With PBEsol, we obtain for ZrTiNi (P4/nmm, #129) a c33 of 180.3 GPa, a c44 of 55.78 GPa, a Hill-averaged Poisson ratio of 0.347, a polycrystalline longitudinal elastic wave velocity vl of 5.431 km/s, a vt (polycrystal) of 2.626 km/s and a θD from elastic constants of 348.7 K.
With PBEsol, we obtain for NaO2Cl (Cmcm, #63) a vt (polycrystal) of 1.917 km/s and a θD from elastic constants of 258.0 K.
Calculations on InGa2Te2Se (Cm) (+3% biaxial strain in the (001) plane, other dimensions held) with HSE06+D3(BJ) yield a calculated minimum direct band gap of 1.631 eV.
As measured, TaCr2 (P63/mmc) has a volume of 14.11 Å³/atom (diffraction). Calculations on TaCr2 (Fd-3m) with r2SCAN yield a volume per atom of 14 Å³/atom.
With r2SCAN, we obtain for Ag3PS4 (Pmn2_1, #31) ((100) biaxial strain, ε = -0.5%) a longest S–neighbour distance in the first coordination sphere of 2.070 Å and a lattice strain perpendicular to the (100) planes of 0.541 %.
Calculations on Ru2CuAl3 (Cmmm) with rev-vdW-DF2 yield a density of states within about 0.2 eV of the Fermi energy of 0.326 states/eV per atom.
Calculations on Ga2InB2P5 (Cm, #8) with MACE-MPA-0 (machine-learned potential) yield a ΔEf of -0.1 eV per atom.
With r2SCAN, we obtain for Mn2OSe (I-42d, #122) (lattice parameters set to Cd2OSe values) a magnetic moment of 2.5 μ_B/atom.
With r2SCAN, we obtain for BaIr2As2 (I4/mmm, #139) a volume per atom of 21 Å³/atom.
With r2SCAN+SOC, we obtain for K2NaGaI4 (P2/m, #10) a calculated energy band gap of 3.3 eV.
Calculations on BaAuP (I41md) with PBEsol yield a c44 of 33.90 GPa, a Hill-averaged Poisson ratio of 0.278, a polycrystalline longitudinal elastic wave velocity vl of 3.763 km/s, a vt (polycrystal) of 2.086 km/s and a θD from elastic constants of 237.9 K.
Calculations on Ge3C (R-3m, #166) ((0001) biaxial strain, ε = +0.8%) with LDA yield a volume per atom of 17 Å³/atom.